First-principles data

r2SCAN predicts that the (010) surface of Bi2Ga4O9 in Pbam has a γ_surf of 0.7 J/m².
r2SCAN gives pyrite-type NiSe2 in Pa-3 a mean atomic volume of 18 A^3/atom. Experiment gives NiSe2 (Pa-3) a volume of 17.65 Å³/atom (diffraction).
HSE06 gives spinel CdRh₂O₄ a calculated smallest direct gap of 2.75 eV and a calculated band gap including spin-orbit coupling of 2.76 eV.
HSE06 gives the gadolinium copper oxide Gd₃CuO₆ in P1̄ (temperature: 300) (remark: without scattering by spins) a lattice contribution to the thermal conductivity at 300 K, maximum over all directions (Boltzmann transport, HSE06) of 4.13 W m⁻¹ K⁻¹, a HSE06-BTE average κ_lat at 300 K with no isotope scattering of 3.61 W m⁻¹ K⁻¹, a κ_lat (a axis, 300 K, HSE06 BTE) of 4.04 W m⁻¹ K⁻¹, a bb component of the lattice thermal conductivity tensor at 300 K (BTE with HSE06 force constants) of 3.67 W m⁻¹ K⁻¹ and a lattice part of the thermal conductivity parallel to c at 300 K (Boltzmann transport theory, HSE06 hybrid DFT) of 2.99 W m⁻¹ K⁻¹.
r2SCAN's bands fitted to HSE06's (with spin-orbit coupling) gives the gallium aluminum antimonide GaAlSb₂ in I4̄2d (temperature: 900, bands: hse06, carriers: electrons, doping: 19) an E_g used (HSE06+SOC) of 1.20 eV.
r2SCAN+U+rVV10 gives ZnMnCl4 in R-3m a shear modulus of elasticity of 13 GPa and a modulus of elasticity of 33 GPa.
r2SCAN gives Cu2GeTe2Se in Cmc21 a bulk modulus of 58 GPa.
r2SCAN+U gives In3MoO7 in P21 (remark: without LO-TO splitting) an ω_max(Γ) of 894 cm^-1.
HSE06, on the structure from r2SCANh, of the electrons alone, at long wavelengths gives the lutetium molybdenum oxide LuMoO₄ in P1̄ an index of refraction calculated with HSE06 of 2.212 and a birefringence Δn calculated with HSE06 of 0.452.
r2SCAN predicts that the praseodymium scandium germanide PrScGe in I4/mmm has an average interband ε_2 from 800 to 2500 nm of 16.4, a mean absorption cross section per unit volume of a small sphere in water at wavelengths from 700 to 1350 nm of 4.4 μm² per μm³ and a mean absorption cross section per unit volume of a small sphere in water at wavelengths from 400 to 700 nm of 15.9 μm² per μm³.
r2SCAN gives BeHgSi2Sb4 in I-4 a D_calc of 5.73 g/cm^3, an energy above the lowest-energy combination of other phases of 96 meV per atom and an E_coh per atom of 2.88 eV atom⁻¹.
r2SCAN+U predicts that NiGe(BO3)2 in R-3 has a MFP above which phonons contribute half of κ_L at 300 K from the Boltzmann transport equation with r²SCAN+U of 57.9 nm and a Γ_4ph/Γ_total of heat-carrying phonons at 300 K (r2SCAN+U, BTE) of 3.0 %.